Computed values

PbTi3O7 [P21/m]; r2SCAN; minimum first-shell coordination distance d_min of O: 1.771 angstrom; longest O–X distance (X = first-shell neighbor): 2.288 angstrom
NbRh2 [Fd-3m]; HSE12; theoretical band gap: 0.0 eV
Ru7Al2 [P-3m1]; r2SCAN; magnetic moment: 0.3 μB per atom
C28Cl14O6 [P21/c]; PBEsol+D3 (remark: doubtful); directionally averaged hole effective mass (harmonic mean): 2.776 m_e
AgAlS2 [Amm2], on the lattice of AgAlSe2; r2SCAN; average nearest-neighbor distance: 2.310 angstrom; S-site bond length averaged over the 4 nearest neighbours: 2.581 angstrom
TiMo2TaSi4 [Pmm2], biaxially strained by -2.4% in the (100) plane; PBEsol; mean atomic volume: 14 A^3/atom
Se [Cmcm]; HSE06+D3; mean atomic volume: 31 A^3/atom; vs experimental value: Se (P21/c): volume 30.13 Å³/atom (diffraction)
KLiInAs [R3m]; MACE-MPA-0 (machine-learned potential); elastic modulus C44: 7.80 GPa; Hill-averaged Poisson ratio: 0.282; longitudinal sound velocity vl (polycrystalline): 3.216 km/s; isotropic aggregate VS: 1.772 km/s; θD^el: 191.7 K
Au3POSe3 [Cm]; r2SCAN; calculated density: 7.356 g/cm^3; average nearest-neighbor distance: 2.166 angstrom; lattice parameter a: 9.519 angstrom; b-axis lattice constant: 7.638 angstrom; unit-cell edge length c: 6.691 angstrom; lattice parameter β (conventional cell): 125.7 °
Ta3WSi2C6 [P3m1]; BEEF-vdW; theoretical band gap: 0.0 eV
ZrTaV4 [I-4m2]; PBEsol (remark: doubtful: the average over energy may be far from the value at the Fermi level itself, and can even change the other way); DOS within ~0.4 eV of EF: 1.484 states/eV per atom
BaSrHgP2 [Cmc21]; PBEsol; mean atomic volume: 27 A^3/atom
BaSn [P63/mmc]; mBEEF; mean atomic volume: 43 A^3/atom; vs experimental value: BaSn (Cmcm): volume 38.53 Å³/atom (diffraction)
ScRhGeAl4 [P4/mmm]; PET-OMat-S (machine-learned potential); elastic modulus C44: 42.25 GPa; Hill-averaged Poisson ratio: 0.284; longitudinal sound velocity vl (polycrystalline): 5.850 km/s; isotropic aggregate VS: 3.214 km/s; θD^el: 413.6 K
Fe3Pt12Cu [P4/mmm]; PBEsol (remark: not the ground state); mean atomic volume: 14 A^3/atom
Pb4Cd2Se3Te3 [Cm], external pressure of 4.5 GPa; MACE-MPA-0 (machine-learned potential); mean atomic volume: 28 A^3/atom